rhombohedral InGa<sub>2</sub>Al<sub>2</sub>P<sub>5</sub> (R3m, rhombohedral) by GFN1-xTB (tight binding) -> volume 23 Å³ per atom
MnFeSSe, isolated sheet, -1.2% uniaxial strain in its plane, at right angles to a shortest lattice vector by LDA (remark: doubtful) -> calculated band gap 0.0 eV
Cu3Al3N2F6 (P-4m2) by PET-MAD-S 1.6 (machine-learned potential) -> energy of formation -1.9 eV per atom
tetragonal Ga<sub>3</sub>AsSb<sub>2</sub> (I-4m2, tetragonal), +3% biaxial strain in the (001) plane by LAK (remark: doubtful) -> energy relative to the unstrained cell 15.64 meV/atom
monoclinic CaHfNi<sub>4</sub>Si<sub>4</sub> (C2/m, monoclinic), +2% uniaxial strain along [100], other dimensions held by GGA-PBEsol -> density of states within about 0.2 eV of the Fermi level 0.643 states/eV per atom, energy relative to the unstrained cell 4.239 meV/atom, uniaxial stress, positive in tension 4.901 GPa
cubic ordered Zr<sub>0.5</sub>Ti<sub>0.5</sub>Ir<sub>2</sub> (F-43m, cubic), at 5 GPa by GGA-PBEsol -> calculated band gap 0.0 eV
trigonal ordered Rb<sub>0.5</sub>Li<sub>0.5</sub>S (P3m1, trigonal) by LDA -> mean electron mass 0.44 electron masses
tetragonal Ba<sub>2</sub>TiNbO<sub>6</sub> (P4/mmm, tetragonal), -2% uniaxial strain along [100] by GGA-PBE -> volume 13 Å³ per atom
PbSnO3 (Amm2) by GW (G0W0@PBEsol) -> calculated band gap 1.9 eV [expt.: PbSnO3 (Fd-3m): band gap 2.8 eV (powder, UV-vis diffuse reflectance)]
trigonal TiSnS<sub>2</sub>Se<sub>2</sub> (P3m1, trigonal) by PBE+D3(BJ) -> volume 22 Å³ per atom
orthorhombic AlNbO<sub>4</sub> (Pbcn, orthorhombic), +1.2% biaxial strain in the (001) plane by GGA-PBEsol -> hole mass (harmonic mean over directions) 1.459 m_e, energy relative to the unstrained cell 3.547 meV/atom, mean in-plane stress, positive in tension 4.663 GPa
orthorhombic HfZrNb<sub>2</sub>O<sub>8</sub> (Amm2, orthorhombic), +1% biaxial strain in the (001) plane by r²SCAN -> energy relative to the unstrained cell 3.874 meV/atom, mean in-plane stress, positive in tension 5.932 GPa
trigonal Ti<sub>4</sub>Ru<sub>2</sub>CN (P-3m1, trigonal) by r²SCAN -> density of states within about 0.2 eV of the Fermi level 0.468 states/eV per atom
zinc blende FeN, -1.2% biaxial strain in the (001) plane by PET-MAD-S 1.6 (machine-learned potential) -> volume 9 Å³ per atom [expt.: unstrained FeN (F-43m): volume 9.99 Å³/atom (diffraction)]
orthorhombic ordered Hf<sub>0.25</sub>Ti<sub>0.75</sub>O<sub>2</sub> (Cmmm, orthorhombic), -1.5% uniaxial strain along [010] by HSEsol -> calculated smallest direct gap 3.586 eV
rock salt LiCl (Fm-3m, cubic), +1.6% biaxial strain in the (110) plane by PET-OMAD-S (machine-learned potential) -> volume 17 Å³ per atom [expt.: unstrained LiCl (Fm-3m): volume 17.00 Å³/atom (diffraction)]
PrPt4In (F-43m) by GGA-PBEsol -> net moment 0.3 μB per atom
cubic K2SiF6 (Fm-3m), +1.5% uniaxial strain along [111] by r²SCAN -> energy relative to the unstrained cell 0.317 meV/atom, uniaxial stress, positive in tension 0.474 GPa
NaCl-type GaN, -4.5% biaxial strain in the (001) plane by SevenNet-0+D3(BJ) (machine-learned potential) (remark: without LO-TO splitting) -> top optical phonon 432 cm⁻¹ [expt.: unstrained GaN (F-43m): highest zone-centre phonon 552 cm⁻¹]
Li2AgIn (F-43m) by rev-vdW-DF2 -> calculated band gap 0.0 eV
hexagonal Zn<sub>2</sub>InAlO<sub>5</sub> (P6<sub>3</sub>/mmc, hexagonal) by GGA-PBEsol -> volume 11 Å³ per atom
tetragonal ordered Cd<sub>0.5</sub>Zn<sub>0.5</sub>Te (P-4m2, tetragonal) by GGA-PBE -> calculated smallest direct gap 0.762 eV
trigonal TaSnSe<sub>4</sub> (P-3m1, trigonal) by GGA-PBE (remark: doubtful: it includes the strain energy of another functional's geometry) -> energy of formation -0.5 eV per atom
tetragonal YRh<sub>2</sub>Si<sub>2</sub> (I4/mmm, tetragonal), at 4 GPa by GGA-PBEsol -> volume 16 Å³ per atom
trigonal Pt<sub>2</sub>Bi<sub>2</sub>Te<sub>5</sub> (P-3m1, trigonal) by rev-vdW-DF2 -> density 9.689 g/cm³, mean distance to the nearest neighbour 2.877 Å, lattice constant a 4.072 Å, lattice constant c 17.26 Å, mean distance from the Pt site to its 3 nearest neighbours 2.706 Å
orthorhombic Na<sub>3</sub>BiO<sub>4</sub> (Cmmm, orthorhombic) by GGA-PBE (remark: doubtful: the result may have an error that comes from the set-up or the analysis) -> lowest optical phonon at the zone centre (negative if imaginary) -278.4 cm⁻¹
HfSiO4 (P-421m), at 10 GPa by GGA-PBEsol -> mean electron mass 1.60 electron masses
tetragonal BaSr<sub>2</sub>Ru<sub>3</sub>O<sub>9</sub> (P4/mmm, tetragonal) by GGA-PBEsol -> lattice constant a 3.941 Å, lattice constant c 11.79 Å, density 6.891 g/cm³, mean distance to the nearest neighbour 2.119 Å, shortest distance from Ru to its first shell of neighbours 1.937 Å, longest distance from Ru to its first shell of neighbours 1.996 Å
orthorhombic PbSrHfSnO<sub>6</sub> (Pmmm, orthorhombic), at 9 GPa by MACE-MPA-0 (machine-learned potential) -> lowest optical phonon at the zone centre (negative if imaginary) -163.7 cm⁻¹
hexagonal Co<sub>4</sub>NiGe (P-6m2, hexagonal), at 2.5 GPa by r²SCAN -> density of states within about 0.2 eV of the Fermi level 0.953 states/eV per atom, spin polarisation near the Fermi level -63.22 %, largest spin moment on one atom 1.896 μB
cubic PbTaO<sub>3</sub> (Pm-3m, cubic), at 20 GPa by PET-OMat-S (machine-learned potential) -> volume 12 Å³ per atom
trigonal Nd<sub>6</sub>MnSi<sub>2</sub>S<sub>14</sub> (P3, trigonal) by GGA-PBE -> volume 23 Å³ per atom